Simulation summary

Task: estimate the TPSS result for LaYNi2O6 (P4/mmm) (remark: doubtful: it includes the strain energy of another functional's geometry).
Answer: formation energy -2.2 eV/atom

Task: estimate the WC result for Ni6SbSe2 (I4mm).
Answer: formation energy -0.1 eV/atom

Task: estimate the DFT-PBE result for AgAuSe (Cmme).
Answer: formation energy 0.0 eV/atom

Q: What does SevenNet-l3i5 (machine-learned potential) give for C11b NbSi2 (I4/mmm)?
A: The formation energy is -0.5 eV/atom.
Measurements on NbSi2 (P6222) find a formation enthalpy of -138 kJ/mol, or -0.477 eV/atom (298 K).

Task: estimate the rev-vdW-DF2 result for NbWSe3Te (P3m1).
Answer: formation energy -0.6 eV/atom

Task: estimate the DFT-PBE result for Li3NbS4 (P-43m).
Answer: formation energy -1.3 eV/atom

Q: What does DFT-r2SCAN give for MgZnSc4O8 (F-43m) (remark: doubtful: it includes the strain energy of another functional's geometry)?
A: The formation energy is -3.4 eV/atom.

Task: estimate the DFT-PBEsol result for Ga2AlN3 (P3m1).
Answer: formation energy -0.9 eV/atom

Task: estimate the DFT-PBEsol result for Al12P6As3BiSb2 (P1).
Answer: formation energy -0.3 eV/atom

Q: What does DFT-PBEsol give for Co5PdNi4 (P3m1)?
A: The formation energy is 0.0 eV/atom.

Q: What does revPBE give for Ta2NbN3 (R32)?
A: The formation energy is -1.2 eV/atom.

Task: estimate the DFT (LDA) result for ordered Ge0.75Si0.25 (P3m1).
Answer: formation energy 0.0 eV/atom

Q: What does DFT-PBE give for B2 RuTi?
A: The formation energy is -0.7 eV/atom.
In the lab, RuTi (Pm-3m) shows a formation enthalpy of -154 kJ/mol (calorimetry).

Q: What does DFT (LDA) give for Sn2CO2 (I-4m2) (remark: doubtful: it includes the strain energy of another functional's geometry)?
A: The formation energy is -0.6 eV/atom.

Q: What does MACE-MPA-0 (machine-learned potential) give for Ag4Pd (Ccce)?
A: The formation energy is 0.2 eV/atom.

Q: What does SCAN give for CsInHf2O6 (P4/mmm) (remark: doubtful: it includes the strain energy of another functional's geometry)?
A: The formation energy is -2.7 eV/atom.

Q: What does PBE+U give for EuZnS2 (Pnma)?
A: The formation energy is -1.6 eV/atom.

Task: estimate the SevenNet-l3i5 (machine-learned potential) result for Sr2ScNbO6 (P4/mmm).
Answer: formation energy -3.0 eV/atom

Q: What does DFT-PBE give for Cu2GaAlO4 (P-3m1)?
A: The formation energy is -1.7 eV/atom.

Task: estimate the LAK result for ZrSSe (R3m) (remark: doubtful: it includes the strain energy of another functional's geometry).
Answer: formation energy -1.4 eV/atom

Task: estimate the DFT-PBEsol result for Y3C2I (P-3m1).
Answer: formation energy -0.7 eV/atom

Task: estimate the DFT-r2SCAN result for CuInO3 (R3m) (remark: doubtful: it includes the strain energy of another functional's geometry).
Answer: formation energy -1.2 eV/atom

Q: What does DFT-r2SCAN give for YScAl2O6 (P21/c)?
A: The formation energy is -3.4 eV/atom.

Task: estimate the DFT (LDA) result for ScSbSe2Te (R3m).
Answer: formation energy -0.9 eV/atom

Task: estimate the DFT-PBE result for Pb3La3TlGa2 (P3).
Answer: formation energy -0.4 eV/atom

Task: estimate the WC result for alpha-Sr2VO4 (I4/mmm) (remark: doubtful: it includes the strain energy of another functional's geometry).
Answer: formation energy -3.1 eV/atom

Task: estimate the DFT-r2SCAN result for B6N5P (R32) (remark: doubtful: it includes the strain energy of another functional's geometry).
Answer: formation energy -0.9 eV/atom

Q: What does optB88-vdW give for Cr3Te4 (C2/m) (spins ferromagnetic) (remark: doubtful: it includes the strain energy of another functional's geometry)?
A: The formation energy is -0.1 eV/atom.

Q: What does DFT-r2SCAN give for TaWO4 (Cmmm)?
A: The formation energy is -2.4 eV/atom.

Q: What does DFT-PBEsol give for CuIn2 (R3m) (remark: doubtful: it includes the strain energy of another functional's geometry)?
A: The formation energy is 0.2 eV/atom.

Task: estimate the PET-OMat-S (machine-learned potential) result for C54 TiSi2 (Fddd).
Answer: formation energy -0.6 eV/atom
In experiments on it, the formation enthalpy is -170.9 kJ/mol (powder, high-temperature calorimetry).

Task: estimate the DFT-PBEsol result for HfZrO3S (Pmm2).
Answer: formation energy -2.9 eV/atom